Crystal  Symmetry  System  Theory  Remark  Cell volume per atom [Å3/atom]  measured
BaCo₂Si  P6₃/mmc  -  DFT (PBEsol)  doubtful  19.4  -
Na₂TlInCl₄  Imma  -  PET-MAD-S 1.6 (machine-learned potential)  -  27.3  -
Cu₄ZnCdGe₂S₂Se₆  Cm  3 GPa  hybrid DFT (HSE06)  -  21.0  -
C7H5P  Pc  -  r2SCAN+D3(BJ)  -  11.9  -
Pb₃Cd₃S₂Te₄  P4mm  -  PET-OMat-S (machine-learned potential)  -  30.3  -
ScPtCuGa  F4̄3m  -  vdW-DF3-opt1  -  15.2  -
WPd₃Cu₂  P4/mmm  biaxially strained by +2% in the (001) plane  r2SCAN+SOC  -  14.0  -
Nb₃Au₂  I4/mmm  uniaxial [001] strain of +3%  DFT (PBEsol)  -  17.5  unstrained Nb3Au2 (I4/mmm): volume = 17.34 Å³/atom (diffraction)
Pb₂GeBeTe₄  Cmmm  -  DFT (PBEsol)  -  29.1  -
CsBiS₂  R3m  -  PET-MAD-S 1.6 (machine-learned potential)  -  30.8  -
GaAl₂P₃  P3m1  uniaxial [0001] strain of +0.8%  GFN1-xTB (tight binding)  -  21.9  -
CoSn₂  Fddd  -  DFT (PBEsol)  -  17.9  CoSn2 (I4/mcm): volume = 18.42 Å³/atom (diffraction)
CaZrN₂  P4/nmm  -  DFT (PBEsol)  -  15.8  -
MgPbMo₂O₈  I4̄  -  MACE-MPA-0 (machine-learned potential)  -  13.7  -
CH7Ga3O  P-1  -2.4% biaxial strain in the (010) plane  rVV10  -  14.3  -
LaTiNO₂  I2₁2₁2₁  biaxially strained by +3% in the (001) plane  DFT (PBEsol)  -  12.6  -